crystal & symmetry & case & method & result & experimental value \\
\hline
rhombohedral C5 Hf2 Nb2 Ti1 & R3m, no. 160 & neutral Va_Hf center (site 2 of 2), 40-site supercell, all Δμ = 0 relative to the elemental phases & DFT-PBEsol & formation enthalpy 7.05 eV & - \\
HfWSi & Pnma & Au substituting for Hf, 1 in 8 & SevenNet-l3i5 (machine-learned potential) & substitutional energy 2.63 eV & - \\
cubic Br6 Cs2 Mo1 & Fm-3m, no. 225 & In_Mo center, on 1 of 4 sublattice sites & PET-OMat-S (machine-learned potential) & substitutional energy -0.74 eV & - \\
tetragonal Fe4 Si2 Y1 & P4_2/mnm, no. 136 & - & DFT-PBEsol & length of lattice vector a 6.999 Å; cell length c 3.685 Å; ρ 6.778 g/cm^3; average nearest-neighbor distance 2.390 Å; shortest interatomic contact 2.326 Å & a = 7.179, c = 3.777 Å (polycrystal, 100 K, neutron powder diffraction) \\